DFT results

We ran PBE on RuCo4Si10 (space group C2/m, no. 12) (uniaxial ε_[010] = +1.5%, ε_⊥ = 0) and found that its calculated band gap is 0.00 eV.

We ran LDA on ordered Si2.5Ge0.5C2 (space group Imm2, no. 44) (under biaxial strain of -2.25% in the (001) plane, other dimensions fixed) and found that its calculated band gap is 0.00 eV.

When spinel CdAl2O4 is calculated with PBEsol, the calculated band gap is 2.71 eV.

When Mn2NiAg (space group P4/mmm, no. 123) is calculated with rSCAN, the calculated band gap is 0.00 eV.

When Ge2SiN4 (space group I-42d, no. 122) (biaxially strained by -1% in the (001) plane) is calculated with HSE06@PBE, the calculated band gap is 4.24 eV.

When Heusler Ni2MnGe is calculated with r²SCAN, the calculated band gap is 0.00 eV.

When ordered Ga0.5Al0.5Sb (space group P3m1, no. 156) (-0.75% uniaxial strain parallel to [11-20]) is calculated with PBE0@PBE, the calculated band gap is 1.58 eV.

We ran GW (G0W0@PBE) on wurtzite AlN (space group P63mc) (-0.8% biaxial strain in the (10-10) plane) and found that its calculated band gap is 6.19 eV. When unstrained AlN (2H, P63mc) is measured, the band gap is 6.2 eV (direct).

We ran HSE06@PBE on InGaAl2O6 (space group R3, no. 146) and found that its calculated band gap is 4.61 eV.

We ran PBE on Ta4AlC3 (space group P63/mmc, no. 194) (biaxially strained by -1.2% in the (0001) plane) and found that its calculated band gap is 0.00 eV. Measurements on unstrained Ta4AlC3 (β, P63/mmc) find a band gap of 0 eV (metallic, no gap).

We ran WC on Li2Cl3 (space group R-3c, no. 167) and found that its calculated band gap is 0.00 eV.

When SrPbZr2O6 (space group I-42m) is calculated with PBE, the calculated band gap is 3.36 eV.

We ran WC on LaNiSi (space group I41md, no. 109) (under biaxial strain of -4.5% in the (001) plane, other dimensions fixed) and found that its calculated band gap is 0.00 eV. In experiments on unstrained LaNiSi (I41md), the band gap is 0 eV (a metal, no gap).

When ordered Ge0.5Si0.5O2 (space group P321, no. 150) (under biaxial strain of -2.4% in the (0001) plane, other dimensions fixed) is calculated with PBE, the calculated band gap is 3.61 eV.

We ran PBEsol on MoCo9 (space group P-6m2, no. 187) (biaxially strained by -1.6% in the (0001) plane) and found that its calculated band gap is 0.00 eV.

When HfZrGe2O8 (space group P2) (+1% biaxial strain in the (100) plane) is calculated with WC, the calculated band gap is 3.53 eV.

When CdZnGa4O8 (space group C2/m, no. 12) is calculated with HSE06@PBE, the calculated band gap is 2.33 eV.

When CoNiGeSi (space group Pmc21) (+1.5% uniaxial strain along [010]) is calculated with PBEsol, the calculated band gap is 0.00 eV.

We ran PW91 on hexagonal delafossite ScCuO2 (at 3 GPa) and found that its calculated band gap is 2.45 eV. Measurements on ScCuO2 (3-layer polytype, R-3m) at ambient pressure find an optical gap of 3.88 eV (powder, UV-vis absorption spectra).

We ran r²SCAN+rVV10 on GeBi2Te4 (space group R-3m, no. 166) and found that its calculated band gap is 0.90 eV. As measured, it has a band gap of 0.19 eV (trigonal).

We ran HSE06@PBE on ordered Sn0.5Ge0.5O2 (space group Cmmm, no. 65) (biaxially strained by +2% in the (001) plane) and found that its calculated band gap is 2.17 eV.

When MnHgPI (space group P3m1, no. 156) is calculated with PBEsol, the calculated band gap is 0.00 eV.

When Ti2NbN3 (space group Pmmm, no. 47) (+2.25% [001]/[010] shear strain) is calculated with r²SCAN, the calculated band gap is 0.00 eV.

When a nanosheet of BiSbS3 (+0.8% in-plane biaxial strain) is calculated with HSE06@PBE, the calculated band gap is 1.33 eV.

When Ag2SiTeO6 (space group R3, no. 146) (biaxially strained by +2.4% in the (0001) plane) is calculated with HSE06@PBE (remark: doubtful: the step to a band edge, which was taken from another method's bands, may not hold here), the calculated band gap is 1.83 eV.

When ordered Sn0.5Ge0.5Te (space group R-3m, no. 166) (biaxially strained by +2.4% in the (0001) plane) is calculated with MS2, the calculated band gap is 0.00 eV.

When ordered Ga1.5In0.5O3 (space group Cm, no. 8) (at 5 GPa) is calculated with HSE06@PBE, the calculated band gap is 3.55 eV. In the lab, Ga1.5In0.5O3 (alloy) shows a band gap of 4.55 eV (PLD film).

When cubic BaTiO3 (-1.5% uniaxial strain parallel to [111]) is calculated with GW (G0W0@PBE), the calculated band gap is 3.07 eV. In the lab, unstrained BaTiO3 (Pm-3m) shows a band gap of 3.41 eV (thermal gap from high-temperature equilibrium conductivity (above 600 C), conductivity minimum vs PO2).

We ran PBEsol on a sheet of Sb2SeTe2 (+0.5% biaxial strain in its plane) and found that its calculated band gap is 0.76 eV.

We ran HSE06@PBE on InGa2P3 (space group P3m1, no. 156) (under biaxial strain of +1.5% in the (0001) plane, other dimensions fixed) and found that its calculated band gap is 1.64 eV.

We ran r²SCAN on Mn6IrNiN2 (space group P4/mmm, no. 123) and found that its calculated band gap is 0.00 eV.

We ran LDA (VWN) on MnCo2Au (space group Pmm2, no. 25) and found that its calculated band gap is 0.00 eV.